First-principles data

Within DFT-PBE, ScTaN2F2 in P-4m2, tetragonal (remark: without LO-TO splitting) is found to have a highest zone-center phonon frequency of 607 cm-1.
BiIn3O6 in R3, rhombohedral was studied in DFT-PBE (remark: without LO-TO splitting), where its highest zone-center phonon frequency equals 547 cm-1.
Sc2H3P3O9 in P63/m, hexagonal was studied in r2SCAN+D3(BJ)-ATM (remark: without LO-TO splitting), where its highest zone-center phonon frequency equals 2520 cm-1.
K2OsF5Br in I4mm, tetragonal was studied in SevenNet-l3i5 (machine-learned potential) (remark: without LO-TO splitting), where its highest zone-center phonon frequency equals 580 cm-1.
MgPbS2 in P4/mmm, tetragonal was studied in DFT-PBEsol (remark: without LO-TO splitting), where its highest zone-center phonon frequency equals 206 cm-1.
Within DFT (LDA), KBiF4 in R-3m (remark: without LO-TO splitting) is found to have a highest zone-center phonon frequency of 436 cm-1.
InSc4N5 in I4/m, tetragonal was studied in DFT-PBEsol (remark: without LO-TO splitting), where its highest zone-center phonon frequency equals 549 cm-1.
When unstrained AlP (sphalerite, F-43m) is measured, the zone-centre TO phonon is 439 cm⁻¹ (298 K). zinc-blende aluminum monophosphide (+2.25% shear deformation between [110] and [001]) was studied in DFT-r2SCAN (remark: without LO-TO splitting), where its highest zone-center phonon frequency equals 443 cm-1.
Within DFT-PBEsol, beta-cobalt monoaluminide (remark: without LO-TO splitting) is found to have a highest zone-center phonon frequency of 341 cm-1.
When unstrained SiS2 (bulk chain structure of edge-sharing tetrahedra, Ibam) is measured, the highest zone-centre phonon is 630 cm⁻¹ (Raman). tetragonal silicon(IV) sulfide (biaxially strained by -0.75% in the (001) plane) was studied in PBE+D3(BJ) (remark: without LO-TO splitting), where its highest zone-center phonon frequency equals 549 cm-1.
Within PET-OMat-S (machine-learned potential), HfTiSe4 in Cmmm, orthorhombic (remark: without LO-TO splitting) is found to have a highest zone-center phonon frequency of 286 cm-1.
Li5NCl2 in R-3m (+1.5% uniaxial strain along [1-100], other dimensions held) was studied in DFT-r2SCAN (remark: without LO-TO splitting), where its highest zone-center phonon frequency equals 666 cm-1.
Within MACE-MPA-0 (machine-learned potential), Li2NbAsO6 in R3, rhombohedral (remark: without LO-TO splitting) is found to have a highest zone-center phonon frequency of 689 cm-1.
Within DFT-PBE, Y2ScInN4 in I4/mmm, tetragonal (+2% biaxial (110) strain at constant perpendicular cell length) (remark: without LO-TO splitting) is found to have a highest zone-center phonon frequency of 455 cm-1.
A two-dimensional (2D) nanosheet of NbSSe was studied in DFT-PBEsol (remark: without LO-TO splitting), where its highest zone-center phonon frequency equals 373 cm-1.
LuAlO3 (lutetium orthoaluminate) in R3c, rhombohedral (biaxially strained by -0.8% in the (0001) plane) was studied in DFT-PBEsol (remark: without LO-TO splitting), where its highest zone-center phonon frequency equals 757 cm-1.